Simulation summary

hexagonal RbAlSi (#194) by DFT-r2SCAN => atomic volume 30 Å^3/atom
hexagonal tricopper nitride (Cu3N) (#182) by DFT-PBEsol => atomic volume 11 Å^3/atom; vs experiment: Cu3N (Pm-3m): volume = 13.87 Å³/atom (diffraction)
monoclinic Cd2Sn2P3Sb (#5) by DFT-r2SCAN => atomic volume 28 Å^3/atom
tetragonal ordered Zr0.25Hf0.75N (#139) by r2SCAN+SOC => atomic volume 12 Å^3/atom
ScGeNO2 (Imma) by DFT-PBEsol => atomic volume 10 Å^3/atom
tetragonal Lu3RhNi2 (#123) by SevenNet-l3i5 (machine-learned potential) => atomic volume 18 Å^3/atom
BaPt2Zn2 (I4/mmm), at 2 GPa by DFT-r2SCAN => atomic volume 20 Å^3/atom
Pb3Sn3Se2Te4 (C2/m), +3% biaxial strain in the (010) plane by SevenNet-0 (machine-learned potential) => atomic volume 33 Å^3/atom
Zr2Au4ZnAl (P-3m1) by DFT-HSE06 => atomic volume 18 Å^3/atom
cubic ZrRuNiGa (#216) by MACE-MPA-0 (machine-learned potential) => atomic volume 15 Å^3/atom
MgCdO2 (R3m), at 4 GPa by DFT (LDA) => atomic volume 13 Å^3/atom
rhombohedral ScAs3S6 (#160) by r2SCAN+D3(BJ) => atomic volume 20 Å^3/atom
cubic boron monoarsenide, -1% biaxial strain in the (110) plane by GFN1-xTB (tight binding) => atomic volume 13 Å^3/atom; vs experiment: unstrained BAs (F-43m): volume = 13.63 Å³/atom (diffraction)
monoclinic Na5H3F2 (#12) by DFT-r2SCAN => atomic volume 13 Å^3/atom
orthorhombic Ta2Mo3 (#69) by DFT-PBEsol => atomic volume 16 Å^3/atom
monoclinic AlGa2PO7 (#8) by SevenNet-0 (machine-learned potential) => atomic volume 11 Å^3/atom
tetragonal YTaAs (#139), +1.5% biaxial strain in the (001) plane by DFT-r2SCAN => atomic volume 21 Å^3/atom
orthorhombic Pb3CdTe4 (#47), +2% biaxial strain in the (001) plane by DFT-HSE06 => atomic volume 34 Å^3/atom
tetragonal SrFeCoSi2 (#119), +1.5% biaxial strain in the (001) plane by DFT-HSE06 => atomic volume 17 Å^3/atom
monoclinic K3ScBr6 (#12) by DFT-PBEsol => atomic volume 34 Å^3/atom
monoclinic Mo10AlSn (#12) by DFT (LDA) => atomic volume 15 Å^3/atom
tetragonal NbAg3 (#129) by PET-OMat-S (machine-learned potential) => atomic volume 18 Å^3/atom
rhombohedral NaLuTe2 (#166) by DFT-r2SCAN => atomic volume 31 Å^3/atom
In6NP2As3 (P3m1) by DFT-r2SCAN => atomic volume 25 Å^3/atom